InGa5P3Sb3 (P1) by r²SCAN → unit cell dimension a 4.152 Å, b-axis length 7.187 Å, c-axis lattice parameter 10.98 Å
Hf2Zr2Co2In5 (P2/m) by r²SCAN → unit cell dimension a 7.501 Å, b-axis length 3.261 Å, c-axis lattice parameter 9.030 Å
Sc5Si2Sb (Fmmm), Nb incorporated on the Sc sublattice (9-fold site), site fraction 1/20 by r²SCAN → unit cell dimension a 10.11 Å, b-axis length 10.20 Å, c-axis lattice parameter 12.71 Å, mean dopant–neighbour distance over the 9 closest atoms 2.977 Å, relative change in volume per atom -1.414 %
ordered Sn0.25Ge0.75Se0.75Te0.25 (R3m), Ga incorporated on the Sn sublattice, site fraction 1/4 by r²SCAN → unit cell dimension a 4.021 Å, c-axis lattice parameter 43.38 Å, mean dopant–neighbour distance over the 3 closest atoms 2.739 Å, relative change in volume per atom -2.278 %
Ca2Ta2O7 (Fd-3m), C incorporated on the O sublattice (next to 4 Ca), site fraction 1/28 by HSE → unit cell dimension a 10.47 Å, mean dopant–neighbour distance over the 4 closest atoms 2.384 Å, relative change in volume per atom 0.971 %
MnCo3Al2 (P-3m1), Zn incorporated on the Al sublattice (site 3 of 3), site fraction 1/12 by r²SCAN (remark: doubtful) → unit cell dimension a 4.020 Å, c-axis lattice parameter 9.864 Å, mean dopant–neighbour distance over the 8 closest atoms 2.466 Å, relative change in volume per atom 0.807 %
Ta2Si (I4/mcm), Pb incorporated on the Si sublattice, site fraction 1/8 by r²SCAN → unit cell dimension a 6.221 Å, c-axis lattice parameter 5.129 Å, mean dopant–neighbour distance over the 10 closest atoms 2.754 Å, relative change in volume per atom 3.321 %
ordered Cd0.75Zn0.25O (Pmn21), Ga incorporated on the Cd sublattice (site 1 of 2), site fraction 1/12 by r²SCAN → unit cell dimension a 6.940 Å, b-axis length 6.099 Å, c-axis lattice parameter 5.574 Å, mean dopant–neighbour distance over the 4 closest atoms 1.880 Å, relative change in volume per atom -1.829 %
BaB2GeO6 (R-3) by r²SCAN → unit cell dimension a 4.852 Å, c-axis lattice parameter 17.27 Å
NbW3Se4Te4 (P3m1), Mo substituting for W (site 2 of 3), 1 in 9 by r2SCAN+rVV10 → unit cell dimension a 3.458 Å, c-axis lattice parameter 27.11 Å, mean dopant–neighbour distance over the 6 closest atoms 2.636 Å, relative change in volume per atom 0.028 %
ordered Hf0.75Ti0.25Se2 (P2/m) by r2SCAN+D3(BJ) → unit cell dimension a 8.886 Å, b-axis length 3.706 Å, c-axis lattice parameter 8.909 Å, interaxial angle β in the conventional cell 92.19 deg
WP2 (Cmc21), Al incorporated on the W sublattice, 25% Al substitution by r²SCAN → unit cell dimension a 3.242 Å, b-axis length 11.21 Å, c-axis lattice parameter 5.023 Å, mean dopant–neighbour distance over the 7 closest atoms 2.580 Å, relative change in volume per atom 2.893 %
MgZnGa (P-6m2), Ag substituting for Zn, 1 in 12 by r²SCAN → unit cell dimension a 4.311 Å, c-axis lattice parameter 3.261 Å, relative change in volume per atom 0.513 %
CaZnSbH (R3m) by r²SCAN → unit cell dimension a 4.326 Å, c-axis lattice parameter 15.79 Å
Ni3Cu (Pmm2), Co incorporated on the Ni sublattice (site 1 of 3), site fraction 1/24 by r²SCAN → unit cell dimension a 2.465 Å, b-axis length 4.057 Å, c-axis lattice parameter 4.302 Å, mean dopant–neighbour distance over the 12 closest atoms 2.477 Å, relative change in volume per atom 0.147 %
RuCo2Ga4 (I4/mmm) by r²SCAN → unit cell dimension a 5.739 Å, c-axis lattice parameter 5.823 Å, ρ 8.619 g cm⁻³, avg. NN distance rNN 2.497 Å, average bond length from Ru to its 8 closest atoms 2.497 Å
MnCo2Al3 (P4/mmm) by GGA-PBEsol → unit cell dimension a 2.817 Å, c-axis lattice parameter 8.807 Å
ordered Ta0.25Nb0.75W (Pmmm), Mo incorporated on the W sublattice (next to 8 Nb), 6.25% Mo substitution by r²SCAN → unit cell dimension a 3.228 Å, b-axis length 4.563 Å, c-axis lattice parameter 9.124 Å, mean dopant–neighbour distance over the 8 closest atoms 2.792 Å, relative change in volume per atom 0.002 %
K2HSBr (P21/m) by HSE → unit cell dimension a 6.660 Å, b-axis length 4.860 Å, c-axis lattice parameter 9.060 Å
HgMnO3 (R-3) by r²SCAN → unit cell dimension a 5.138 Å, c-axis lattice parameter 15.46 Å
CaMo6Se8 (R-3), I substituting for Se (next to 1 Ca and 3 Mo), 1 in 16 by r²SCAN → unit cell dimension a 9.635 Å, c-axis lattice parameter 12.06 Å, mean dopant–neighbour distance over the 4 closest atoms 2.785 Å, relative change in volume per atom 1.740 %
Pt7Ag5 (P2/m), Pd substituting for Ag (next to 5 Ag and 7 Pt), 1 in 10 by r²SCAN → unit cell dimension a 6.309 Å, b-axis length 3.990 Å, c-axis lattice parameter 7.959 Å, mean dopant–neighbour distance over the 12 closest atoms 2.813 Å, relative change in volume per atom -0.572 %
Hf3Rh2CuGaAl2 (Cm), Sn incorporated on the Al sublattice, site fraction 1/6 by r²SCAN → unit cell dimension a 7.207 Å, b-axis length 12.44 Å, c-axis lattice parameter 3.352 Å, mean dopant–neighbour distance over the 4 closest atoms 2.674 Å, relative change in volume per atom 1.382 %
Pd4NiAlP (P4/mmm), Zn incorporated on the Pd sublattice, site fraction 1/16 by r²SCAN → unit cell dimension a 3.888 Å, c-axis lattice parameter 6.509 Å, mean dopant–neighbour distance over the 11 closest atoms 2.643 Å, relative change in volume per atom 0.136 %
C15 HfFe2 (Fd-3m), Ta incorporated on the Hf sublattice, 6.25% Ta substitution by r²SCAN → unit cell dimension a 7.020 Å, mean dopant–neighbour distance over the 16 closest atoms 2.926 Å, relative change in volume per atom -0.376 %
Zr5P2S4 (R-3m) by r2SCAN+D3(BJ) → unit cell dimension a 3.610 Å, c-axis lattice parameter 56.11 Å
NaCl-type InAs, Hg incorporated on the In sublattice, site fraction 1/16 by GGA-PBEsol → unit cell dimension a 5.657 Å, mean dopant–neighbour distance over the 6 closest atoms 2.842 Å, relative change in volume per atom 0.017 %
Li7TaO6 (R3), Si incorporated on the Li sublattice (site 3 of 3), 3.57% Si substitution by HSE → unit cell dimension a 5.517 Å, c-axis lattice parameter 14.74 Å, relative change in volume per atom 3.333 %
TiV2Ir (F-43m), Cr incorporated on the vanadium sublattice (next to 4 Ti and 4 V), site fraction 1/16 by r²SCAN → unit cell dimension a 6.051 Å, mean dopant–neighbour distance over the 8 closest atoms 2.602 Å, relative change in volume per atom -0.353 %
orthorhombic LaTiO3 by r²SCAN → unit cell dimension a 5.594 Å, b-axis length 7.902 Å, c-axis lattice parameter 5.558 Å; vs measured: a = 5.633, b = 5.617, c = 7.915 Å (orthorhombic perovskite, 300 K, Pbnm setting, x-ray diffraction, on the paper's own axes)
Zr3S5Se (P1) by r2SCAN+D3(BJ) → unit cell dimension a 3.691 Å, b-axis length 5.920 Å, c-axis lattice parameter 9.758 Å
Au2CuAlTe4 (I-42m), Ag incorporated on the Cu sublattice, site fraction 1/4 by r²SCAN → unit cell dimension a 6.059 Å, c-axis lattice parameter 12.63 Å, mean dopant–neighbour distance over the 4 closest atoms 2.721 Å, relative change in volume per atom 1.417 %